PBEsol gives monoclinic Cd2HgSe4Zn (Cm) a V/N of 25 Å^3/atom.
r2SCAN gives CdHgS2 (P4/mmm) a crystal density of 7.542 g/cc, an average nearest-neighbour interatomic distance of 2.746 Å, a unit cell dimension a of 3.884 Å, a c lattice constant of 5.505 Å and an average nearest-neighbor distance at the 6-coordinate S site of 2.748 Å.
PBE predicts that Pt has a density of electronic states g(E) within roughly 0.2 eV on either side of the Fermi level of 1.883 states/eV per atom and a ⟨vF⟩ of 4.087 10⁵ m/s.
PET-OMat-S (machine-learned potential) predicts that trigonal ordered HgSe0.5Te0.5 (P3m1) has a single-crystal elastic constant C44 of 11.55 GPa, a Poisson's ratio from the Hill-averaged bulk and shear moduli of 0.336, an isotropic aggregate VP of 2.671 km/s, a polycrystalline transverse sound velocity of 1.329 km/s and an elastic-constant Debye temperature TD of 137.1 K.
optB88-vdW gives Ti3NiSi4 (Pm) (at 7.5 GPa) a V/N of 14 Å^3/atom.
GW (G0W0@PBEsol) predicts that AlAs (under 4 GPa pressure) has a calculated band-gap energy of 1.9 eV. As measured, AlAs (F-43m) at ambient pressure has a band gap of 2.16 eV.
MACE-MPA-0 (machine-learned potential) predicts that orthorhombic N2O3Ti3 (Cmcm) (under 6 GPa pressure) has a V/N of 11 Å^3/atom.
PBEsol gives monoclinic CoNi2RuSi8 (Cm) (uniaxially strained by +2% along [100]) a density of electronic states g(E) within roughly 0.4 eV on either side of the Fermi level of 0.276 states/eV per atom, an elastic strain energy of 3.274 meV/atom and an applied uniaxial stress (σ > 0 for tension) of 4.050 GPa.
r2SCAN gives monoclinic PdSi4TiZr2 (Pm) (+2.4% equibiaxial strain in (010)) a unit cell dimension a of 5.157 Å, a cell length b of 3.635 Å, a c lattice constant of 7.383 Å, a crystal density of 5.388 g/cc, an average nearest-neighbour interatomic distance of 2.516 Å and a minimum first-shell coordination distance d_min of Zr of 2.693 Å.
HSE06 predicts that rhombohedral Ni3O6Te (R3) (ferromagnetic configuration) has a largest local spin magnetic moment μ_spin of 1.734 μB. Experimentally, Ni3O6Te (R3) has an ordered moment of 1.93 μB (for Ni, taken as equal on the three Ni sites, at 1.5 K, by neutron diffraction, on a powder).
PET-OMat-S+D3(BJ) (machine-learned potential) predicts that Sb6SeTe8 (Cm) has a V/N of 31 Å^3/atom.
PBEsol gives monoclinic Au3InSb (P2/m) (uniaxially strained by -1.5% along [001]) a unit cell dimension a of 5.903 Å, a cell length b of 4.837 Å, a c lattice constant of 7.537 Å, a crystal density of 12.78 g/cc, an average nearest-neighbour interatomic distance of 2.765 Å and a minimum first-shell coordination distance d_min of In of 2.720 Å.
rev-vdW-DF2 predicts that α-N3Na has a V/N of 14 Å^3/atom.
MEAM (force field) gives orthorhombic CoMnNi2 (Pmmm) ([001] axis strained by -4.5%, remaining dimensions unchanged) an elastic strain energy of 23.88 meV/atom and an applied uniaxial stress (σ > 0 for tension) of -16.30 GPa.
revPBE gives K4Cd2CS2 (P4/mmm) (at 2 GPa) a density of electronic states g(E) within roughly 0.2 eV on either side of the Fermi level of 0.495 states/eV per atom.
rigid-ion Morse (force field) gives rhombohedral ordered Mg0.5Zn0.5O (R-3m) (uniaxially strained by +0.5% along [11-20]) a lowest optical-branch frequency at the BZ center (negative for an imaginary mode) of 121.3 cm-1.
PBE+D3 gives B2 LaZn a formation energy of -0.3 eV atom⁻¹. Measurements on it find a formation enthalpy of -59.99 kJ/mol (powder, 298 K, solution calorimetry in liquid tin).
PBE predicts that monoclinic AgBaNaSe4Sn (C2) (under 4 GPa pressure) has a cell length b of 7.931 Å, a crystal density of 5.445 g/cc and an average nearest-neighbour interatomic distance of 2.679 Å.
SevenNet-l3i5 (machine-learned potential) predicts that rhombohedral Na2NbO6Ta (R-3) (remark: doubtful: the cell is unstable against strain in DFT) has a single-crystal elastic constant C44 of 31.29 GPa, a Poisson's ratio from the Hill-averaged bulk and shear moduli of 0.316, an isotropic aggregate VP of 5.996 km/s, a polycrystalline transverse sound velocity of 3.113 km/s and an elastic-constant Debye temperature TD of 449.2 K.
rev-vdW-DF2 gives hexagonal GeSb4Te7 (P-3m1) (-1% equibiaxial strain in (0001)) a V/N of 31 Å^3/atom.
PBE predicts that cubic PbTiO3 (Pm-3m) (remark: doubtful) has an electron band mass of 0.69 m_e.
LDA gives hexagonal MnSe (P6_3/mmc) (remark: not the ground state; doubtful) a lowest optical-branch frequency at the BZ center (negative for an imaginary mode) of 142.1 cm-1.
PBEsol gives hexagonal B2PrRu3 (P6/mmm) (-2% equibiaxial strain in (0001)) a magnetization M of 0.0 μB/atom.
PBE+D3(BJ) gives WV2ReS8 (P-6m2) (+3% shear strain between [1-100] and [0001]) an average nearest-neighbour interatomic distance of 2.367 Å, a minimum first-shell coordination distance d_min of W of 2.404 Å and a largest W–ligand distance in the first coordination shell of 2.407 Å.